HSE06 gives Cu4CdHgSn2Te8 (space group Amm2) (at 4 GPa) a computed band gap of 0.55 eV.
r²SCAN+D3(BJ)-ATM gives C16H4Cl4N4 (space group P-1) (biaxially strained by +1% in the (010) plane) a computed band gap of 1.72 eV.
r²SCAN+rVV10 gives InNi8CuSn2 (space group P3m1) a computed band gap of 0.00 eV.
HSE06+D3(BJ) gives SnP (space group P-3m1) a computed band gap of 0.00 eV.
PBEsol+DMFT predicts that Mn4P3 (space group C2/m) has a computed band gap of 0.00 eV.
LDA gives C5N4 (space group R3c) (under biaxial strain of +3% in the (11-20) plane, other dimensions fixed) a computed band gap of 5.99 eV.
PBEsol predicts that W18O49 (space group P2/m) (-0.75% biaxial strain in the (001) plane) has a computed band gap of 0.00 eV.
optB86b-vdW predicts that Mg4Pd3Zn (space group R-3m) has a computed band gap of 0.00 eV.
HSE06 predicts that Y2Zr2O7 (space group C2/m) has a computed band gap of 6.02 eV.
When CaTiO3 (Pnma) is measured, the band gap is 3.4 eV (single crystal). vdW-DF-C09 gives tetragonal CaTiO3 perovskite a computed band gap of 2.37 eV.
PBEsol predicts that CrAu2 (space group I4/mmm) has a computed band gap of 0.00 eV.
HSE06 predicts that HfZrSnTe6 (space group P3m1) (under biaxial strain of +1.6% in the (11-20) plane, other dimensions fixed) has a computed band gap of 0.00 eV.
AK13 predicts that SrSbS4 (space group P-1) (biaxially strained by +1.5% in the (001) plane) has a computed band gap of 1.56 eV.
LDA gives SnReSe4 (space group C2/m) a computed band gap of 0.00 eV.
HSE06 gives PuNi5 (space group P6/mmm) (biaxially strained by +0.5% in the (0001) plane) a computed band gap of 0.00 eV.
HSE06 gives La2PdCdSb2O2 (space group P-4m2) (lattice fixed to that of La2PdZnSb2O2) a computed band gap of 0.00 eV.